DFT results

[PET-OMat-S (machine-learned potential)] rhombohedral Ga5N4As in No. 160: mean atomic volume = 13.6 Å³ per atom
[PBEsol] orthorhombic Cd2SeSO8 in No. 38: mean atomic volume = 13.7 Å³ per atom
[PET-MAD-S 1.6 (machine-learned potential)] monoclinic CsH2PO4 in No. 11, +0.75% biaxial strain in the (001) plane: mean atomic volume = 14.7 Å³ per atom [expt.: unstrained CsH2PO4 (P21/m): volume 14.67 Å³/atom (diffraction)]
[PBEsol] monoclinic NiPd2Co in No. 10: mean atomic volume = 12.7 Å³ per atom
[PET-OMAD-S (machine-learned potential)] rhombohedral W2Si3C5 in No. 160, +1% uniaxial strain along [0001]: mean atomic volume = 11.3 Å³ per atom
[MACE-MPA-0 (machine-learned potential)] MgTiO3 in P4mm, at 5 GPa: mean atomic volume = 12.2 Å³ per atom [expt.: MgTiO3 (R-3) at ambient pressure: volume 10.26 Å³/atom (diffraction)]
[MACE-MPA-0 (machine-learned potential)] tetragonal CuNaO in No. 139: mean atomic volume = 15.8 Å³ per atom [expt.: volume 15.27 Å³/atom (diffraction)]
[PBE+D3(BJ)] tetragonal TaScYKO6 in No. 99: mean atomic volume = 13.0 Å³ per atom
[PBEsol] trigonal LiSbS2 in No. 164: mean atomic volume = 20.1 Å³ per atom
[MACE-MPA-0 (machine-learned potential)] orthorhombic Cu2NiCo in No. 25: mean atomic volume = 11.4 Å³ per atom
[RPBE] SnSi3 in R3m, -3% uniaxial strain along [0001]: mean atomic volume = 24.2 Å³ per atom
[PBE] Au, +1.5% biaxial strain in the (001) plane: mean atomic volume = 18.0 Å³ per atom [expt.: unstrained Au (Fm-3m): volume 16.96 Å³/atom (diffraction)]
[MACE-MPA-0 (machine-learned potential)] orthorhombic AlGaInN3 in No. 36, at 10 GPa: mean atomic volume = 11.9 Å³ per atom
[SevenNet-l3i5 (machine-learned potential)] trigonal ZnCdSrAs2 in No. 156, +1% biaxial strain in the (0001) plane: mean atomic volume = 25.3 Å³ per atom
[PBEsol] monoclinic GeCO4 in No. 9: mean atomic volume = 11.1 Å³ per atom
[optB88-vdW] rhombohedral Ti2Hf2C3N in No. 160, at 3 GPa: mean atomic volume = 11.0 Å³ per atom
[PET-OMat-S (machine-learned potential)] cubic Fe4LuP12 in No. 204: mean atomic volume = 13.8 Å³ per atom
[LDA] hexagonal Nb2TaN3 in No. 187, +1.5% biaxial strain in the (0001) plane: mean atomic volume = 10.7 Å³ per atom
[PBEsol] α-Ga2O3, +1.2% uniaxial strain along [11-20]: mean atomic volume = 9.8 Å³ per atom [expt.: unstrained Ga2O3 (C2/m): volume 10.44 Å³/atom (273 K, diffraction)]
[AM05] L10 NiFe, at 10 GPa: mean atomic volume = 10.3 Å³ per atom [expt.: NiFe (P4/mmm) at ambient pressure: volume 11.49 Å³/atom (diffraction)]
[MACE-MPA-0 (machine-learned potential)] tetragonal TaAlO4 in No. 119: mean atomic volume = 11.8 Å³ per atom [expt.: TaAlO4 (C2/m): volume 11.73 Å³/atom (diffraction)]
[PBEsol] cubic Ru2SrBaO6 in No. 225: mean atomic volume = 12.3 Å³ per atom
[PET-MAD-S 1.6 (machine-learned potential)] tetragonal AgPdRb2F6 in No. 139, -1% uniaxial strain along [001]: mean atomic volume = 16.2 Å³ per atom
[LDA] GaBSb2 in P-6m2: mean atomic volume = 26.3 Å³ per atom
[LDA] tetragonal Ge2ZrTiO6 in No. 123, at 2 GPa: mean atomic volume = 12.1 Å³ per atom
[LDA] NiO in P4/nmm (remark: doubtful): mean atomic volume = 9.5 Å³ per atom [expt.: NiO (Fm-3m): volume 9.11 Å³/atom (diffraction)]
[PET-OMat-S (machine-learned potential)] ferroelectric orthorhombic HfO2: mean atomic volume = 11.2 Å³ per atom [expt.: HfO2 (P21/c): volume 11.53 Å³/atom (diffraction)]
[PBEsol] MnCoNi2 in Pmmm, -3.6% uniaxial strain along [100]: mean atomic volume = 10.4 Å³ per atom
[PET-MAD-S 1.6 (machine-learned potential)] tetragonal Nb3Zr2C2N3 in No. 107, +3% biaxial strain in the (100) plane: mean atomic volume = 12.1 Å³ per atom
[PBE] 8H-SiC in P63mc, -1.5% biaxial strain in the (0001) plane: mean atomic volume = 10.3 Å³ per atom [expt.: unstrained SiC (8-layer polytype, P63mc): volume 10.34 Å³/atom (diffraction)]
[PBE] beta-Ge3N4 in P63/m: mean atomic volume = 12.7 Å³ per atom
[PBE+U] monoclinic Sb2V4O11 in No. 12: mean atomic volume = 12.2 Å³ per atom